At the DFT-PBEsol level, orthorhombic WTi2VO8 (tungsten titanium vanadium oxide) [No. 47] shows an average DOS within approximately ±0.4 eV of the Fermi level of 0.497 states/eV per atom, a spin polarization near the Fermi level of 51.04 % and a maximum local spin moment of 1.028 Bohr magnetons.
At the DFT-PBEsol level, rhombohedral zinc germanium dinitride [No. 160] (-2% uniaxial strain along [0001]) shows a lattice parameter along the a axis of 3.197 angstrom, a cell length c of 15.44 angstrom, a theoretical density of 6.050 g cm⁻³, an average nearest-neighbor distance of 1.868 angstrom, a distance from zinc to the closest atom in its first coordination shell of 1.953 angstrom and a longest Zn–neighbour distance in the first coordination sphere of 2.049 angstrom.
At the HSE06@PBE level, YInAl2O6 [R32] shows a theoretical minimum direct band gap of 3.778 eV.
At the DFT-PBEsol level, monoclinic Sc2In3GaN6 (scandium indium gallium nitride) [No. 8] shows an electron band mass of 0.19 m_e.
At the DFT-PBEsol level, rhombohedral Fe3 Pt1 S2 Si1 [No. 166] shows a net magnetic moment μ of 0.82 Bohr magnetons per atom.
At the HSE06@PBE level, rhombohedral magnesium metagermanate [No. 155] shows a theoretical energy gap of 4.43 eV. Measurements on MgGeO3 (Pbca) find an optical gap of 5.68 eV (polycrystal, 295 K, diffuse reflectance).
According to DFT-r2SCAN, cubic intermetallic Au2Zn [No. 227] has an average DOS within approximately ±0.2 eV of the Fermi level of 0.327 states/eV per atom.
According to DFT-PBEsol, rhombohedral aluminium antimonide [No. 166] (at 8 GPa) has an average DOS within approximately ±0.2 eV of the Fermi level of 0.486 states/eV per atom and a Fermi velocity averaged over the Fermi surface of 14.69 10⁵ m/s.
According to DFT-PBEsol, cubic titanium(IV) carbide has an E_f of -0.91 eV per atom. As measured, it has a formation enthalpy of -184.6 kJ/mol.
According to PET-OMAD-S (machine-learned potential), In2AsSb [P-4m2] (+2% biaxial strain in the (001) plane) has an E_strain of 4.501 meV atom⁻¹ and a direction-averaged in-plane stress σip (positive for tension) of 1.125 GPa.
According to PET-OMat-S (machine-learned potential), monoclinic IrPt3Si4 (iridium platinum silicide) [No. 6] has an E_f of -0.71 eV per atom.
According to DFT (LDA), orthorhombic boron nitride [No. 42] (remark: doubtful: it includes the strain energy of another functional's geometry) has an energy difference ΔE with respect to the P63/mmc phase of 0.18 meV atom⁻¹.